DFT results

L12 MnPt3 (space group Pm-3m), (111) surface, 11.2 Å film by DFT-PBEsol -> work function Φ 5.33 eV
WMoN (space group No. 119), (1 0 0) slab, film thickness 8.5 Å by DFT-PBEsol -> work function Φ 4.14 eV
iron diarsenide, thin (100)-oriented layer, ~10 Å thick by DFT-PBEsol -> work function Φ 4.73 eV
6R-tantalum disulfide, two-dimensional crystal, 3-layer by optB88-vdW -> work function Φ 5.35 eV; vs experimental value: TaS2 (P63/mmc): work function = 5.6 eV